[GFN1-xTB (tight binding)] CdPb5SeTe5 [P3m1, #156], under biaxial strain of -0.8% in the (0001) plane: V/N = 29.2 Å^3/atom
[DFT-PBEsol] Ga2VZn [I-4m2, #119], ε_[001] = -1.2%, uniaxial: V/N = 14.0 Å^3/atom
[DFT-PBEsol] Co2FeNb3Ti6 [Cmmm, #65]: V/N = 14.8 Å^3/atom
[hybrid DFT (HSE06)] YGe2 [I41/amd], -2% biaxial strain in the (001) plane: V/N = 21.1 Å^3/atom
[DFT-PBEsol] NbPt3Ti2 [Amm2, #38]: V/N = 15.6 Å^3/atom
[DFT (LDA)] AsS [P63mc] (remark: doubtful): V/N = 22.6 Å^3/atom; vs observed: AsS (P21/c): volume = 25.15 Å³/atom (293 K, diffraction)
[SOGGA] Sr2RuO4 [I4/mmm], at 15 GPa: V/N = 12.2 Å^3/atom; vs observed: Sr2RuO4 (I4/mmm) at ambient pressure: volume = 13.56 Å³/atom (diffraction)
[r2SCAN+rVV10] F2MnS6 [C2/m, #12], ISPIN = 1: V/N = 16.8 Å^3/atom
[DFT (r2SCAN)] AgCoLa2 [P21/m, #11], ε_[010] = -1.5%, uniaxial: V/N = 25.3 Å^3/atom
[r2SCAN+rVV10] Mo4SSe3Te4 [Cm, #8]: V/N = 23.0 Å^3/atom
[WC] CuF6V [R-3, #148]: V/N = 12.2 Å^3/atom
[DFT-PBEsol] In2MgO6Sn [P-6m2, #187]: V/N = 12.7 Å^3/atom
[DFT-PBEsol] CuPt-ordered AsGa2P, P = 1 GPa: V/N = 21.1 Å^3/atom
[DFT-PBEsol] P2S2Te [I4/mmm, #139]: V/N = 18.6 Å^3/atom
[DFT-PBEsol] Hf2Rh3RuZr2 [P1, #1]: V/N = 17.3 Å^3/atom
[rev-vdW-DF2] PtS2TaTe2 [P2/m, #10]: V/N = 23.1 Å^3/atom